PBEsol+U predicts that Ba₂Mn₃As₂O₂ (I4̄m2, #119) has a net magnetic moment of 0.55 μB/atom.
r2SCAN+SOC predicts that SrCa3Ag6Al2 (R3m) has a volume of 22.0 Å³/atom.
DD-r2SCANH gives Mg₂CdZn₃Te₆ (P3m1, #156) a theoretical band gap of 2.47 eV.
LDA gives CaZnGe (P6₃/mmc, #194) a formation energy of -0.59 eV/atom.
PBEsol gives Ta2O5 (Cmmm) (+3.6% biaxial strain in the (100) plane) a volume of 14.4 Å³/atom. Measurements on unstrained Ta2O5 (Pmmm) find a volume of 12.73 Å³/atom (diffraction).
HSE06 gives SrHg (Pm3̄m, #221) a density of states within about 0.4 eV of the Fermi level of 0.585 states/eV per atom.
BEEF-vdW gives RbNa₂P (R3̄m, #166) a shear modulus (Hill average) of 9.77 GPa, a Young's modulus (Hill average) of 23.71 GPa, an elastic constant C11 of 50.27 GPa, an elastic constant C12 of 11.69 GPa, an elastic constant C13 of 1.53 GPa and an elastic constant C33 of 16.28 GPa.
HSE06 predicts that BAl₄AsSb₄ (R3m, #160) (remark: without LO-TO splitting) has a highest zone-center phonon frequency of 588 cm-1.
vdW-DF-cx gives Hg5Se4Te (R3m) a theoretical band gap of 0.00 eV.
PBEsol gives Ta6Ge2P (P-62m) a volume of 16.1 Å³/atom.
PET-MAD-S 1.6 (machine-learned potential) predicts that InGaAl₂Sb₄ (P4̄m2, #115) has a volume of 30.7 Å³/atom.
r2SCAN+D3(BJ) gives Na2ClI (I-42d) a mean electronic relative permittivity of 2.352, a long-wavelength refractive index (mean over directions) of 1.534 and a birefringence (extraordinary less ordinary index) of 0.002.
CHGNet 0.3.0 (machine-learned potential) predicts that magnetite (Fe₃O₄) (under an applied pressure of 15 GPa) has a volume of 10.2 Å³/atom. When Fe3O4 (Fd-3m) at ambient pressure is measured, the volume is 10.57 Å³/atom (diffraction).
PBEsol predicts that Ba₃InO (Pm3̄m, #221) (remark: without LO-TO splitting) has a highest zone-center phonon frequency of 145 cm-1.
SOGGA gives gamma′-Ni₃Al (Pm3̄m, #221) (+3.6% (110) biaxial strain) a volume of 11.4 Å³/atom.
GFN1-xTB (tight binding) gives InGaAlP3 (Pmm2) a bulk modulus of 72 GPa.